First-principles data

| Crystal | Symmetry | measured | Theory | Remark | Result |
|---|---|---|---|---|---|
| arsenopyrite-type FeSbS | - | - | r2SCAN+rVV10 | - | formation energy -0.29 eV/atom |
| TmPdZn | P-62m | - | r2SCAN | - | density 10.07 g/cm³; energy above competing phases 15 meV/atom; states at Fermi level 0.66 per eV per atom |
| Ni2MgF6 | P4_2/mnm, No. 136 | - | r2SCAN+U | - | shear modulus 47 GPa; Young's modulus 125 GPa |
| dysprosium fluorosulfide (DySF) | P4/nmm, No. 129 | - | HSE06 | 4f levels left out | calculated least direct gap 2.16 eV; calculated band gap with spin-orbit coupling 2.07 eV |
| AlIn3P4 | I-42m, No. 121 | AlIn3P4 (alloy, P63mc): band gap = 2.05 eV (nanostructure, 300 K, cathodoluminescence) | HSE06 | - | calculated least direct gap 2.05 eV |
| Magnéli phase V6O11 | - | - | r2SCAN+rVV10 | - | density 4.76 g/cm³; energy above competing phases 0 meV/atom; cohesive energy 6.30 eV/atom; states at Fermi level 0.28 per eV per atom |
| Al2Sr2O5 | Pbca, No. 61 | - | r2SCAN | - | bulk modulus 92 GPa |
| Y3In5 | Cmcm | - | r2SCAN with the coupling to phonons | - | Sommerfeld coefficient γ in r2SCAN, with any correction for spin-orbit coupling 11.73 mJ/(mol K²) |